Crystal & Space group & Case & Method & Remark & Result & experiment \\
\hline
Sr2TiFeO6 & No. 123 & with the lattice vectors of Sr2RuFeO6 & PBEsol & - & magnetic moment 0.34 μB per atom & - \\
rhombohedral Sb & R-3m & -1% biaxial strain in the (0001) plane & PBE+SOC & doubtful & density of states within about 0.2 eV of the Fermi level 0.102 states/eV per atom & - \\
K2Si2O5 (potassium disilicate) & No. 88 & - & PBEsol & doubtful & hole mass (harmonic mean over directions) 5.683 m_e & - \\
ordered SnHf0.5Ti0.5O3 & No. 225 & - & LDA & - & calculated smallest direct gap 1.719 eV & - \\
WMoC & No. 156 & under uniaxial strain of -4.5% in the [1-100] direction, other dimensions fixed & PET-OMat-S (machine-learned potential) & - & energy relative to the unstrained cell 41.17 meV/atom; uniaxial stress, positive in tension -23.92 GPa & - \\
ordered Ge1.5Si1.5N4 & No. 159 & (0001) in-plane biaxial strain of +1% & r2SCAN & - & electron effective mass 0.36 electron masses & - \\
Ru2CoNi & No. 187 & - & PBEsol & - & volume 11.9 Å³ per atom & - \\
Sn3S4Se2 & No. 164 & (0001) in-plane biaxial strain of +0.75% & PBE+D3(BJ) & - & electron effective mass 0.35 electron masses & - \\
TaPtSe4 & No. 12 & - & PBE+D3(BJ) & - & formation energy -0.45 eV per atom & - \\
TaMo2WAs6 & No. 8 & - & PBEsol & - & formation energy -0.30 eV per atom & - \\
YAlO3 (yttrium orthoaluminate) & No. 155 & - & MACE-MPA-0 (machine-learned potential) & - & volume 11.7 Å³ per atom & YAlO3 (P63/mmc): volume = 12.34 Å³/atom (diffraction) \\
In3P2As & No. 156 & - & MACE-MPA-0 (machine-learned potential) & - & volume 27.6 Å³ per atom & - \\
1T-tin diselenide & - & -2% strain applied along the [1-100] axis & PBE+D3 & - & energy relative to the unstrained cell 3.101 meV/atom; uniaxial stress, positive in tension -1.819 GPa & - \\
ZrSe2 (zirconium diselenide) & No. 137 & - & MACE-MPA-0 (machine-learned potential) & doubtful: it includes the strain energy of another functional's geometry & formation energy -1.05 eV per atom & - \\
In2NP & No. 115 & - & PET-OMAD-S (machine-learned potential) & - & elastic constant C44 41.39 GPa; Poisson's ratio (Hill average) 0.310; Vickers hardness (empirical estimate) 5.985 GPa; longitudinal speed of sound in a polycrystal 5.029 km/s; transverse speed of sound in a polycrystal 2.639 km/s; elastic Debye temperature 323.6 K & - \\
Co2PtPd & No. 99 & (110) in-plane biaxial strain of -2.4% & r2SCAN+rVV10 & - & magnetic moment 1.22 μB per atom & - \\
Ti2NiCu & P4/mmm & - & PBEsol & - & formation energy -0.20 eV per atom & - \\
Ag6GaSb & Pmm2 & - & PBEsol & - & density of states within about 0.2 eV of the Fermi level 0.281 states/eV per atom & - \\
NaCl-type zirconium monoarsenide & - & - & WC & - & formation energy -1.17 eV per atom & - \\
Li2PbWO6 & No. 83 & - & PBEsol & without LO-TO splitting & highest zone-center phonon 866 cm⁻¹ & - \\
Al2AsP & R3m & +1.5% biaxial strain in the (11-20) plane & PBE0 & - & calculated smallest direct gap 3.533 eV & - \\
ordered Cd0.25Zn0.75O & No. 6 & +1% strain applied along the [010] axis & MACE-MPA-0 (machine-learned potential) & - & energy relative to the unstrained cell 0.393 meV/atom; uniaxial stress, positive in tension 0.931 GPa & - \\
RuIrO4 & P21/c & -1.5% biaxial strain in the (001) plane & r2SCAN & - & density of states within about 0.4 eV of the Fermi level 0.543 states/eV per atom; energy relative to the unstrained cell 7.403 meV/atom; mean in-plane stress, positive in tension -8.055 GPa & - \\
ordered Ta0.5Nb0.5N & No. 156 & at p = 10 GPa & PBEsol & - & density of states within about 0.4 eV of the Fermi level 0.297 states/eV per atom & - \\